the RPA on formation and cohesion (on r2SCAN's orbitals) gives Cu3Au-type Pt3Mn a cohesive energy in the random-phase approximation of 5.31 eV/atom.
the RPA on formation and cohesion (on r2SCAN's orbitals) predicts that MnSiB (P2_1/m, No. 11) has a cohesive energy in the random-phase approximation of 4.43 eV/atom.
the RPA on formation and cohesion (on r2SCAN's orbitals) predicts that ZrTiW4 (F-43m) has a cohesive energy in the random-phase approximation of 7.37 eV/atom.
the RPA on formation and cohesion (on r2SCAN's orbitals) predicts that ZrHf3O (Cm, No. 8) has a cohesive energy in the random-phase approximation of 6.60 eV/atom.
the RPA on formation and cohesion (on r2SCAN's orbitals) predicts that CaSr2AsN (Imma, No. 74) has a cohesive energy in the random-phase approximation of 3.53 eV/atom and an ACFDT-RPA formation energy of -1.09 eV/atom.
the RPA on formation and cohesion (on r2SCAN's orbitals) predicts that beta-Si3N4 has a cohesive energy in the random-phase approximation of 5.84 eV/atom and an ACFDT-RPA formation energy of -1.20 eV/atom. When Si3N4 (P63/m) is measured, the formation enthalpy is -828 kJ/mol (powder, 298.15 K, fluorine combustion calorimetry). When Si3N4 (α, P31c) is measured, the cohesive energy is 3993.2 kJ/mol.
the RPA on formation and cohesion (on r2SCAN's orbitals) gives CdPbF6 (R-3, No. 148) a cohesive energy in the random-phase approximation of 3.13 eV/atom and an ACFDT-RPA formation energy of -2.09 eV/atom.
the RPA on formation and cohesion (on r2SCAN's orbitals) predicts that TeCl (C2/m, No. 12) has a cohesive energy in the random-phase approximation of 2.08 eV/atom and an ACFDT-RPA formation energy of -0.39 eV/atom.